DFT results

* Ti2LaKO6 (Amm2): GGA-PBEsol density 5.207 g/cm³, avg. NN distance r_NN 2.076 Å, unit-cell parameter a 7.803 Å, b lattice parameter 5.497 Å, lattice parameter c 5.498 Å, mean bond length between the La site and its 5 nearest neighbours 2.625 Å
* dicalcium stannate (Pbam): r²SCAN density 4.752 g/cm³, avg. NN distance r_NN 2.159 Å, unit-cell parameter a 5.763 Å, b lattice parameter 9.733 Å, lattice parameter c 3.276 Å, mean bond length between the Sn site and its 6 nearest neighbours 2.110 Å [expt.: a = 5.754, b = 9.702, c = 3.266 Å (diffraction, on the paper's own axes)]
* disilver selenide (Cmce): DFT-LDA density 8.653 g/cm³, avg. NN distance r_NN 2.637 Å, unit-cell parameter a 4.675 Å, b lattice parameter 7.518 Å, lattice parameter c 6.436 Å, minimum distance from Ag to any other atom 2.637 Å [expt.: Ag2Se (orthorhombic, P212121): density 8.2 g/cm³]
* sulvanite-type copper tantalum sulfide (P-43m): GGA-PBEsol density 5.165 g/cm³, avg. NN distance r_NN 2.318 Å, unit-cell parameter a 5.437 Å, mean bond length between the S site and its 4 nearest neighbours 2.330 Å [expt.: a = 5.514 Å (powder)]